La2GeBr2 [P-3m1], temperature: 300
functional: Boltzmann equation in r²SCAN+D4
average κ$_{L}$ at 300 K (BTE, r2SCAN): 4.02 W/m·K

Na2SrZnSb2 [Pmc21], temperature: 300
functional: Boltzmann equation in r²SCAN
average κ$_{L}$ at 300 K (BTE, r2SCAN): 0.58 W/m·K

CeThN$_{2}$Te [I4mm], temperature: 300
functional: Boltzmann equation in r²SCAN
average κ$_{L}$ at 300 K (BTE, r2SCAN): 8.65 W/m·K

strontium metaplumbate (SrPbO$_{3}$) [Cmcm], temperature: 300
functional: Boltzmann equation in r²SCAN
average κ$_{L}$ at 300 K (BTE, r2SCAN): 8.35 W/m·K

RaZnAsF [P4/nmm], temperature: 300
functional: Boltzmann equation in r²SCAN+rVV10
average κ$_{L}$ at 300 K (BTE, r2SCAN): 3.92 W/m·K

BaCuSi$_{2}$P$_{3}$ [P2$_{1}$/m]
functional: Boltzmann equation in r²SCAN
average κ$_{L}$ at 300 K (BTE, r2SCAN): 1.72 W/m·K

Ca$_{2}$CuPS [P6$_{3}$/mmc], temperature: 300
functional: Boltzmann equation in r²SCAN
average κ$_{L}$ at 300 K (BTE, r2SCAN): 7.50 W/m·K
fractional contribution of intermode tunnelling to κ$_{ph}$ at T = 300 K from the phonon Boltzmann equation in r2SCAN: 2 %

lanthanum strontium aluminate (SrLaAlO$_{4}$) [I4mm], temperature: 300, grain: 20
functional: Boltzmann equation in r²SCAN
average κ$_{L}$ at 300 K (BTE, r2SCAN): 9.20 W/m·K
lattice contribution to the thermal conductivity along the least conducting axis at 300 K, calculated by solving the BTE with the r²SCAN functional: 7.73 W/m·K
ratio of κ$_{L}$ in the most conductive direction to that in the least conductive at 300 K (Boltzmann transport, r²SCAN): 1.28
mean relative phonon linewidth at 300 K (BTE, r2SCAN): 2.3 %
fractional contribution of intermode tunnelling to κ$_{ph}$ at T = 300 K from the phonon Boltzmann equation in r2SCAN: 4 %
lattice contribution to the thermal conductivity κ$_{lat}$ (300 K, 20 nm grains, r2SCAN): 3.8 W/m·K
measured: SrLaAlO4 (I4/mmm): thermal conductivity 6.1 W/(m K) (single crystal, Yb-doped laser crystal)

tantalum oxydichloride (TaOCl$_{2}$) [C2/m], temperature: 300
functional: Boltzmann equation in r²SCAN+rVV10
average κ$_{L}$ at 300 K (BTE, r2SCAN): 9.93 W/m·K
lattice contribution to the thermal conductivity along the least conducting axis at 300 K, calculated by solving the BTE with the r²SCAN functional: 0.85 W/m·K
κ$_{L}$,max/κ$_{L}$,min (r2SCAN+vdW, 300 K): 17.0
mean phonon Γ/ω (r2SCAN+vdW, 300 K): 2.0 %
fractional contribution of intermode tunnelling to κ$_{ph}$ at T = 300 K from the phonon Boltzmann equation in r2SCAN: 2 %

Cs2Ag2TiS4 [P42/mcm]
functional: Boltzmann equation in r²SCAN+rVV10
average κ$_{L}$ at 300 K (BTE, r2SCAN): 0.97 W/m·K

δ-lithium aluminium oxide
functional: Boltzmann equation in r²SCAN
average κ$_{L}$ at 300 K (BTE, r2SCAN): 20.61 W/m·K
measured: LiAlO2 (P41212): thermal conductivity 13.5 W/(m K) (300 K, experimental value quoted from Ortiz et al.)

TaOBr$_{2}$ [Pmmn], temperature: 300
functional: Boltzmann equation in r²SCAN+rVV10
average κ$_{L}$ at 300 K (BTE, r2SCAN): 8.04 W/m·K
lattice contribution to the thermal conductivity along the least conducting axis at 300 K, calculated by solving the BTE with the r²SCAN functional: 0.64 W/m·K
κ$_{L}$,max/κ$_{L}$,min (r2SCAN+vdW, 300 K): 20.0
mean phonon Γ/ω (r2SCAN+vdW, 300 K): 1.6 %
fractional contribution of intermode tunnelling to κ$_{ph}$ at T = 300 K from the phonon Boltzmann equation in r2SCAN: 3 %

perovskite-type cadmium metagermanate
functional: Boltzmann equation in r²SCAN
average κ$_{L}$ at 300 K (BTE, r2SCAN): 7.01 W/m·K

CaBeZnAs$_{2}$ (calcium beryllium zinc arsenide) [P3m1], temperature: 300, grain: 50
functional: Boltzmann equation in r²SCAN
average κ$_{L}$ at 300 K (BTE, r2SCAN): 4.78 W/m·K
lattice contribution to the thermal conductivity along the least conducting axis at 300 K, calculated by solving the BTE with the r²SCAN functional: 3.04 W/m·K
ratio of κ$_{L}$ in the most conductive direction to that in the least conductive at 300 K (Boltzmann transport, r²SCAN): 1.86
mean relative phonon linewidth at 300 K (BTE, r2SCAN): 2.3 %
fractional contribution of intermode tunnelling to κ$_{ph}$ at T = 300 K from the phonon Boltzmann equation in r2SCAN: 2 %
lattice contribution to the thermal conductivity κ$_{lat}$ (300 K, 50 nm grains, r2SCAN): 2.7 W/m·K

BaHo2S4 [Pnma]
functional: Boltzmann equation in r²SCAN+rVV10
average κ$_{L}$ at 300 K (BTE, r2SCAN): 3.67 W/m·K
lattice contribution to the thermal conductivity along the least conducting axis at 300 K, calculated by solving the BTE with the r²SCAN functional: 2.68 W/m·K
relative coherence contribution to the lattice thermal conductivity at 300 K (dispersion-corrected r2SCAN): 5 %
mean phonon Γ/ω (r2SCAN+vdW, 300 K): 1.6 %
ratio of κ$_{L}$ in the most conductive direction to that in the least conductive at 300 K (Boltzmann transport, r²SCAN): 2.07

RaHfN2 [P4/nmm], temperature: 300
functional: Boltzmann equation in r²SCAN
average κ$_{L}$ at 300 K (BTE, r2SCAN): 6.11 W/m·K

MgInAlS$_{4}$ (magnesium indium aluminum sulfide) [I-4]
functional: Boltzmann equation in r²SCAN
average κ$_{L}$ at 300 K (BTE, r2SCAN): 7.96 W/m·K
mean relative phonon linewidth at 300 K (BTE, r2SCAN): 1.1 %

BaIn$_{4}$P$_{4}$ (barium indium phosphide) [P-3m1], temperature: 300
functional: Boltzmann equation in r²SCAN
average κ$_{L}$ at 300 K (BTE, r2SCAN): 9.91 W/m·K
fractional contribution of intermode tunnelling to κ$_{ph}$ at T = 300 K from the phonon Boltzmann equation in r2SCAN: 1 %

La$_{2}$GeI$_{2}$ [P-3m1]
functional: Boltzmann equation in r²SCAN+D4
average κ$_{L}$ at 300 K (BTE, r2SCAN): 3.37 W/m·K

SrIr$_{2}$As$_{2}$ (strontium iridium arsenide) [P3$_{2}$21], temperature: 300, grain: 50
functional: Boltzmann equation in r²SCAN
average κ$_{L}$ at 300 K (BTE, r2SCAN): 2.79 W/m·K
lattice contribution to the thermal conductivity along the least conducting axis at 300 K, calculated by solving the BTE with the r²SCAN functional: 2.18 W/m·K
ratio of κ$_{L}$ in the most conductive direction to that in the least conductive at 300 K (Boltzmann transport, r²SCAN): 1.83
mean relative phonon linewidth at 300 K (BTE, r2SCAN): 1.3 %
fractional contribution of intermode tunnelling to κ$_{ph}$ at T = 300 K from the phonon Boltzmann equation in r2SCAN: 4 %
lattice contribution to the thermal conductivity κ$_{lat}$ (300 K, 50 nm grains, r2SCAN): 1.4 W/m·K

zircon-type calcium chromate(VI), temperature: 300
functional: Boltzmann equation in r²SCAN
average κ$_{L}$ at 300 K (BTE, r2SCAN): 5.06 W/m·K

LiMgPO4 [Pnma], temperature: 300
functional: Boltzmann equation in r²SCAN
average κ$_{L}$ at 300 K (BTE, r2SCAN): 5.30 W/m·K
lowest directional κ$_{L}$ at 300 K (r2SCAN): 4.16 W/m·K
lattice thermal conductivity anisotropy κ$_{max}$/κ$_{min}$ at 300 K (r2SCAN): 1.5
mean relative phonon linewidth at 300 K (r2SCAN): 3.7 %
fractional contribution of intermode tunnelling to κ$_{ph}$ at T = 300 K from the phonon Boltzmann equation in r2SCAN: 11 %
measured: thermal conductivity 7.1 W/(m K) (ceramic, tape sintered at 950 C)

La$_{4}$OsBr$_{4}$ (lanthanum osmium bromide) [C2/c], temperature: 300
functional: Boltzmann equation in r²SCAN
average κ$_{L}$ at 300 K (BTE, r2SCAN): 0.50 W/m·K

Cs$_{3}$NaTiO$_{4}$ (cesium sodium titanium oxide) [Pnma], temperature: 300
functional: Boltzmann equation in r²SCAN
average κ$_{L}$ at 300 K (BTE, r2SCAN): 0.53 W/m·K
lattice contribution to the thermal conductivity along the least conducting axis at 300 K, calculated by solving the BTE with the r²SCAN functional: 0.48 W/m·K
ratio of κ$_{L}$ in the most conductive direction to that in the least conductive at 300 K (Boltzmann transport, r²SCAN): 1.19
mean relative phonon linewidth at 300 K (r2SCAN): 6.8 %
wave-like tunneling fraction of the lattice thermal conductivity at 300 K calculated with r2SCAN: 46 %

ZnTiN2 [I-42d], temperature: 300
functional: Boltzmann equation in r²SCAN
average κ$_{L}$ at 300 K (BTE, r2SCAN): 27.80 W/m·K
lowest directional κ$_{L}$ at 300 K (r2SCAN): 26.70 W/m·K
ratio of κ$_{L}$ in the most conductive direction to that in the least conductive at 300 K (Boltzmann transport, r²SCAN): 1.13
mean relative phonon linewidth at 300 K (BTE, r2SCAN): 1.1 %
fractional contribution of intermode tunnelling to κ$_{ph}$ at T = 300 K from the phonon Boltzmann equation in r2SCAN: 1 %

MgNb$_{2}$O$_{4}$ (magnesium niobium oxide) [Pnnm], temperature: 300
functional: Boltzmann equation in r²SCAN
average κ$_{L}$ at 300 K (BTE, r2SCAN): 29.43 W/m·K

double perovskite Ca$_{2}$AlTaO$_{6}$, temperature: 300, grain: 20
functional: Boltzmann equation in r²SCAN
average κ$_{L}$ at 300 K (BTE, r2SCAN): 6.50 W/m·K
lattice contribution to the thermal conductivity along the least conducting axis at 300 K, calculated by solving the BTE with the r²SCAN functional: 6.09 W/m·K
ratio of κ$_{L}$ in the most conductive direction to that in the least conductive at 300 K (Boltzmann transport, r²SCAN): 1.14
mean relative phonon linewidth at 300 K (BTE, r2SCAN): 1.8 %
fractional contribution of intermode tunnelling to κ$_{ph}$ at T = 300 K from the phonon Boltzmann equation in r2SCAN: 9 %
lattice contribution to the thermal conductivity κ$_{lat}$ (300 K, 20 nm grains, r2SCAN): 3.1 W/m·K

K$_{2}$Li$_{3}$InO$_{4}$ (potassium lithium indium oxide) [P-1], temperature: 300
functional: Boltzmann equation in r²SCAN
average κ$_{L}$ at 300 K (BTE, r2SCAN): 1.63 W/m·K
lattice contribution to the thermal conductivity along the least conducting axis at 300 K, calculated by solving the BTE with the r²SCAN functional: 1.19 W/m·K
ratio of κ$_{L}$ in the most conductive direction to that in the least conductive at 300 K (Boltzmann transport, r²SCAN): 1.67
mean relative phonon linewidth at 300 K (r2SCAN): 5.1 %
wave-like tunneling fraction of the lattice thermal conductivity at 300 K calculated with r2SCAN: 27 %

Cu$_{2}$HgO$_{4}$ (copper mercury oxide) [I4$_{1}$/a]
functional: Boltzmann equation in r²SCAN
average κ$_{L}$ at 300 K (BTE, r2SCAN): 5.46 W/m·K

Nb$_{3}$VB$_{4}$O$_{16}$ [P-4m2], temperature: 300, grain: 20
functional: Boltzmann equation in r²SCAN
average κ$_{L}$ at 300 K (BTE, r2SCAN): 24.94 W/m·K
lattice contribution to the thermal conductivity along the least conducting axis at 300 K, calculated by solving the BTE with the r²SCAN functional: 22.90 W/m·K
ratio of κ$_{L}$ in the most conductive direction to that in the least conductive at 300 K (Boltzmann transport, r²SCAN): 1.27
mean relative phonon linewidth at 300 K (BTE, r2SCAN): 0.8 %
fractional contribution of intermode tunnelling to κ$_{ph}$ at T = 300 K from the phonon Boltzmann equation in r2SCAN: 2 %
lattice contribution to the thermal conductivity κ$_{lat}$ (300 K, 20 nm grains, r2SCAN): 7.4 W/m·K

NaZnP [P63/mmc], temperature: 300
functional: Boltzmann equation in r²SCAN
average κ$_{L}$ at 300 K (BTE, r2SCAN): 4.21 W/m·K

zinc gallium sulfide (ZnGa$_{2}$S$_{4}$) [P-42m]
functional: Boltzmann equation in r²SCAN
average κ$_{L}$ at 300 K (BTE, r2SCAN): 15.90 W/m·K